DFT results

Nb2BeBP [P-6m2] | phonons alone in r2SCAN, at 300 K | mean free path of conduction electrons at room temperature with the r2SCAN meta-GGA 13.1 nm
CsCd2 [Cmcm] | r2SCAN | volumetric mass density 5.56 g/cm³ | formation energy ΔEcp relative to the most competing phases 28 meV per atom | cohesive energy 1.00 eV atom⁻¹ | DOS at the Fermi level 0.58 per eV per atom
rock-salt ScSb [Fm-3m] | PBEsol, at 300 K with vibrations | PBEsol volume at room temperature including vibrational effects 24.70 Å3/atom [expt.: volume 24.87 Å³/atom (diffraction)]
PdGeS [Pca21] | r2SCAN | volumetric mass density 6.77 g/cm³ | formation energy ΔEcp relative to the most competing phases -29 meV per atom | cohesive energy 4.14 eV atom⁻¹
LuScIr [Pnma] | the learned potential PET-MAD, at its own relaxed structure and not DFT's | volume from machine-learning force field relaxation without DFT refinement 20.77 Å3/atom | ML-potential formation energy at its own relaxed geometry -0.875 eV atom⁻¹ | energy above hull (E_hull) from relaxation with only a machine learning interatomic potential -25 meV per atom
CuZnGa [F-43m] | r2SCAN | magnetization M 0.00 μB per atom
Li4Ti11B6O12 [P31m] | r2SCAN | maximum local magnetic moment 0.50 μB | saturation magnetisation μ_0M_s 0.00 T | magnitude of the spin polarisation of the Fermi-level density of states 0.0 % | min(E_non-FM) − EFM -7 meV per magnetic atom
Cs2(NO2)Cl [Pmm2] | HSE06+D3 | calculated minimum vertical gap between the valence and conduction bands 4.08 eV | volumetric mass density 3.85 g/cm³ | formation energy ΔEcp relative to the most competing phases 26 meV per atom
Be2ZnP2 [P-3m1] | r2SCAN | volumetric mass density 3.55 g/cm³ | formation energy ΔEcp relative to the most competing phases 79 meV per atom | cohesive energy 3.40 eV atom⁻¹ | DOS at the Fermi level 0.11 per eV per atom
RaPoO3 [R3c] | r2SCAN | highest hole effective mass in any crystal direction 0.68 m0 | density of states effective mass of holes mdh 0.60 m0 | splitting between the top two valence bands at the VBM 1.60 eV | minimum energy spacing between the highest and second-highest valence bands near the band edge 1.49 eV
CaNbVO6 [P1] | r2SCAN+rVV10 | volumetric mass density 4.03 g/cm³ | formation energy ΔEcp relative to the most competing phases 27 meV per atom | cohesive energy 6.43 eV atom⁻¹
Sc2GeTe [P-6m2] | r2SCAN+rVV10 | average volume per atom 23.7 Å3/atom